First-principles data

Crystal; Space group; Case; measured; Functional; Remark; Result
Sn2HfZrO6; P4/mmm; keeping the Pb2HfZrO6 lattice; -; PBE; -; "average nearest-neighbor distance 2.251 angstrom; average distance from the Sn site to its 12 nearest neighbors 2.949 angstrom"
Sr2NbRuO6; I4/m; -; -; optB86b-vdW; -; total magnetic moment per atom 0.10 μB/atom
ordered Sn0.5Ge0.5; I-4m2; -; -; PBEsol; -; volume per atom 28.6 A^3/atom
Hf3NbO8; Pmm2; [001] axis strained uniaxially by -1.5%; -; optB88-vdW; -; calculated bandgap energy 0.00 eV
cubic CsGeBr3; Pm-3m; -; -; r2SCAN; -; volume per atom 33.8 A^3/atom
CsCl-type ZnSc; -; -; volume 18.80 Å³/atom (diffraction); PBE; -; volume per atom 18.9 A^3/atom
Pb2SnTiO6; R3m; -; -; PBE; -; calculated bandgap energy 2.38 eV
Hf3VCN3; I4mm; -; -; PET-OMat-S (machine-learned potential); -; volume per atom 11.4 A^3/atom
beta-GaS; -; (0001) biaxial strain, ε∥ = +3%, ε⊥ = 0; unstrained GaS (β, P63/mmc): highest zone-centre phonon 360.7 cm⁻¹ (293 K, A1g, Raman-active modes, Raman scattering); PBEsol+D3(BJ); without LO-TO splitting; highest optical phonon frequency at Γ 356 1/cm
InSb-I; -; -1% biaxial strain parallel to (111); unstrained InSb (F-43m): volume 33.98 Å³/atom (diffraction); PBEsol; -; volume per atom 34.1 A^3/atom
MoN; P6_3/mmc; -; MoN (P63mc): volume 10.01 Å³/atom (diffraction); PET-OMat-S (machine-learned potential); -; volume per atom 10.1 A^3/atom
beta-Ti; -; -; -; PBE; -; "DOS near EF (about ±0.2 eV) 2.317 states/eV per atom; average electron speed at the Fermi level 2.983 10⁵ m/s"